{"formula": "Ti₄NbN₅", "sg": "C2/m", "case": "-1% biaxial strain in the (010) plane", "xc": "SevenNet-l3i5 (machine-learned potential)", "volume per atom [A^3/atom]": 9.8}
{"formula": "Sn₆S₅Se", "sg": "Amm2", "case": "at 1 GPa", "xc": "GGA-PBEsol", "volume per atom [A^3/atom]": 23.0}
{"formula": "PbMg₄SeTe₄", "sg": "R3m", "xc": "PET-MAD-S 1.6 (machine-learned potential)", "volume per atom [A^3/atom]": 34.4}
{"formula": "ZnAg₂Sn", "sg": "Fm-3m", "xc": "GGA-PBEsol", "volume per atom [A^3/atom]": 18.2}
{"formula": "Ti₅C₂N₃", "sg": "I4/mmm", "case": "-1% biaxial strain in the (110) plane", "xc": "GGA-PBEsol", "volume per atom [A^3/atom]": 9.4}
{"formula": "InAl2N3", "sg": "P3m1", "xc": "GGA-PBEsol", "volume per atom [A^3/atom]": 12.1}
{"formula": "VNb2TaO8", "sg": "P2/m", "case": "-2% uniaxial strain along [100]", "xc": "MACE-MPA-0 (machine-learned potential)", "volume per atom [A^3/atom]": 12.1}
{"formula": "Ti₂BiAlO₆", "sg": "P4/mmm", "case": "at 5 GPa", "xc": "r²SCAN", "volume per atom [A^3/atom]": 11.6}
{"formula": "B1 potassium fluoride", "xc": "LDA", "volume per atom [A^3/atom]": 17.3, "expt.": "volume = 19.11 Å³/atom (diffraction)"}
{"formula": "NiCu₂Al₃", "sg": "P4/mmm", "xc": "r²SCAN", "volume per atom [A^3/atom]": 12.5}
{"formula": "geikielite (MgTiO3)", "sg": "R-3", "case": "at 2.5 GPa", "xc": "MACE-MPA-0 (machine-learned potential)", "volume per atom [A^3/atom]": 10.5, "expt.": "MgTiO3 (R-3) at ambient pressure: volume = 10.26 Å³/atom (diffraction)"}
{"formula": "GaAl3As4", "sg": "Cc", "xc": "r²SCAN", "volume per atom [A^3/atom]": 22.9}
{"formula": "alpha-PbO2-type titanium dioxide", "case": "-1% biaxial strain in the (100) plane", "xc": "rigid-ion Morse (force field)", "volume per atom [A^3/atom]": 10.3, "expt.": "unstrained TiO2 (P42/mnm): volume = 10.40 Å³/atom (diffraction)"}
{"formula": "Ru₃Ag", "sg": "Immm", "xc": "GGA-PBE", "volume per atom [A^3/atom]": 15.2}
{"formula": "wurtzite mercury telluride", "xc": "LDA", "volume per atom [A^3/atom]": 33.6, "expt.": "HgTe (F-43m): volume = 34.01 Å³/atom (diffraction)"}
{"formula": "vacancy-ordered double perovskite rubidium hexachlorostannate", "xc": "GGA-PBEsol", "volume per atom [A^3/atom]": 28.6, "expt.": "volume = 28.94 Å³/atom (diffraction)"}
{"formula": "Ge3Sn3N8", "sg": "P-6", "xc": "GGA-PBE", "volume per atom [A^3/atom]": 14.7}
{"formula": "PdAuSn8", "sg": "C222", "case": "+1.5% biaxial strain in the (001) plane", "xc": "MACE-MPA-0 (machine-learned potential)", "volume per atom [A^3/atom]": 25.8}
{"formula": "alpha-CsPbI3", "sg": "Pm-3m", "xc": "PET-MAD-S 1.6 (machine-learned potential)", "volume per atom [A^3/atom]": 51.1, "expt.": "CsPbI3 (Pnma): volume = 47.46 Å³/atom (295 K, diffraction)"}
{"formula": "anti-CdI2-type dititanium oxide", "xc": "GGA-PBE", "volume per atom [A^3/atom]": 12.3}
{"formula": "calcite-type gallium borate", "xc": "RPBE", "volume per atom [A^3/atom]": 9.2, "expt.": "volume = 8.53 Å³/atom (100 K, diffraction)"}
{"formula": "BAl₃Sb₄", "sg": "Pmm2", "case": "at 1.5 GPa", "xc": "GGA-PBEsol", "volume per atom [A^3/atom]": 24.3}
{"formula": "α-cristobalite silica", "case": "at 6 GPa", "xc": "non-SCC DFTB (tight binding)", "volume per atom [A^3/atom]": 10.3, "expt.": "SiO2 (P41212) at ambient pressure: volume = 14.27 Å³/atom (296 K, diffraction)"}
{"formula": "BaHfNi4Al6", "sg": "P6/mmm", "case": "-2.4% biaxial strain in the (0001) plane", "xc": "SevenNet-0 (machine-learned potential)", "volume per atom [A^3/atom]": 15.8}
{"formula": "antiperovskite Sr₃SnO", "sg": "Pm-3m", "xc": "r²SCAN", "volume per atom [A^3/atom]": 27.3}
{"formula": "Pb₂HfTiO₆", "sg": "P4/mmm", "xc": "GGA-PBEsol", "volume per atom [A^3/atom]": 13.0}
{"formula": "PbCd₂I₆", "sg": "R3m", "xc": "PBE+D3(BJ)", "volume per atom [A^3/atom]": 37.3}
{"formula": "Co₂PtNiSi₄", "sg": "Pm", "xc": "SevenNet-l3i5 (machine-learned potential)", "volume per atom [A^3/atom]": 12.8}
{"formula": "TaMoS₄", "sg": "Cm", "case": "+0.75% biaxial strain in the (100) plane", "xc": "PBE+D3(BJ)", "volume per atom [A^3/atom]": 18.0}
{"formula": "SbNbCl₈", "sg": "Cmmm", "xc": "optB88-vdW", "volume per atom [A^3/atom]": 27.1}
{"formula": "ZnBi₂TiO₆", "sg": "P4mm", "xc": "GGA-PBE", "volume per atom [A^3/atom]": 14.0}
{"formula": "Mg₂Bi", "sg": "Fm-3m", "xc": "r²SCAN", "volume per atom [A^3/atom]": 29.5}